Compound & Symmetry & Case & Method & Result & measured \\
\hline
NiN6H12O4 & C2/m & - & r²SCAN+rVV10 & lattice constant a 10.46 Å; lattice constant b 6.580 Å; lattice constant c 5.758 Å; density 2.019 g/cm³; mean distance to the nearest neighbour 1.128 Å; β of the conventional cell 114.8 ° & a = 10.628, b = 6.887, c = 5.974 Å (single crystal, 295 K, single-crystal X-ray diffraction, on the paper's own axes), density = 1.82 g/cm³ (trans, monoclinic, 295 K) \\
BN & No. 194 & +3.6% equibiaxial strain in (0001) & rVV10 & lattice constant a 2.606 Å; density 2.083 g/cm³; mean distance to the nearest neighbour 1.505 Å; shortest distance from B to its first shell of neighbours 1.505 Å; longest distance from B to its first shell of neighbours 1.505 Å; strain normal to the (0001) plane 0.529 % & unstrained BN (graphite-like, P63/mmc): density = 2.25 g/cm³ (crystal specific gravity); unstrained BN (hexagonal, graphite-type, P63/mmc): a = 2.504 Å \\